ordered GaP₀.₄As₀.₆ [I-4m2], uniaxial strain ε = -1% along [100]; DFT (PBE); computed band gap 0.6 eV; vs experiment: unstrained GaP0.4As0.6 (alloy, F-43m): band gap = 1.91 eV (300 K)
MnP-type nickel monosilicide [Pnma], uniaxial strain ε = +0.5% along [010]; AM05; density of states within about 0.2 eV of the Fermi level 0.237 states/eV per atom; energy relative to the unstrained cell 0.136 meV/atom; uniaxial stress, positive in tension 0.450 GPa
InAl₅N₂As₄ [Pmm2]; SevenNet-l3i5 (machine-learned potential) (remark: doubtful: it relaxed to a cell whose proportions differ from the given one's by over 8%); shear modulus (Hill average) 27.98 GPa; Young's modulus (Hill average) 75.47 GPa; Poisson's ratio (Hill average) 0.348; Vickers hardness (empirical estimate) 4.225 GPa; longitudinal speed of sound in a polycrystal 5.354 km/s; transverse speed of sound in a polycrystal 2.582 km/s
theta-tantalum(III) nitride [P-6m2]; DFT (PBE); lowest optical phonon at the zone centre (negative if imaginary) 511.6 cm⁻¹
α-quartz-type iron(III) phosphate [P3₁21]; DFT (PBEsol) (remark: not the ground state; doubtful); hole mass (harmonic mean over directions) 4.152 m_e
Mn₂Fe₄CdSn [R-3m]; MACE-MPA-0 (machine-learned potential); shear modulus (Hill average) 39.55 GPa; Young's modulus (Hill average) 106.7 GPa; elastic constant C11 208.8 GPa; elastic constant C12 84.36 GPa; elastic constant C13 58.61 GPa; elastic constant C33 238.3 GPa
tausonite (strontium titanium oxide); GW (G₀W₀@PBE); computed band gap 3.4 eV; vs experiment: band gap = 3.2 eV (cubic perovskite)
thallous iodide (TlI), two-dimensional crystal; DFT-LDA; lowest optical phonon at the zone centre (negative if imaginary) 20.37 cm⁻¹
willemite-II trisilicon tetranitride [I-43d]; DFT (PBEsol); electron effective mass 0.61 electron masses; vs experiment: Si3N4 (amorphous): electron mass = 0.5 m_e (film, approximate value)
gallium monophosphide (GaP); r2SCAN meta-GGA; volume 20 Å³ per atom; vs experiment: volume = 20.24 Å³/atom (diffraction)
HfGe3O8 [Cmmm], -1.2% biaxial strain in the (001) plane; HSE06@PBE; computed band gap 3.9 eV
Cs₂CuAlBr₆ [Fm-3m]; DFT (PBE); lattice constant a 10.67 Å; density 4.565 g/cm³; mean distance to the nearest neighbour 2.836 Å
NaFeO2 [C2/m], -2% biaxial strain in the (001) plane; DFT (PBEsol); lattice constant a 5.223 Å; lattice constant c 5.627 Å; density 4.567 g/cm³; strain normal to the (001) plane 0.928 %; vs experiment: unstrained NaFeO2 (phase not stated): density = 4.05 g/cm³
Cd2SeTe [R3m], -1.5% biaxial strain in the (0001) plane; DFT (PBEsol) (remark: without LO-TO splitting); highest zone-center phonon 179 cm⁻¹
EuPd₂Si₂ [I4/mmm]; PW91; computed band gap 0.0 eV
anatase (titanium(IV) oxide), uniaxial strain ε = +2.4% along [001]; DFT (PBEsol) (remark: without LO-TO splitting); highest zone-center phonon 630 cm⁻¹; vs experiment: unstrained TiO2 (anatase, I41/amd): highest zone-centre phonon = 639 cm⁻¹ (powder, Raman)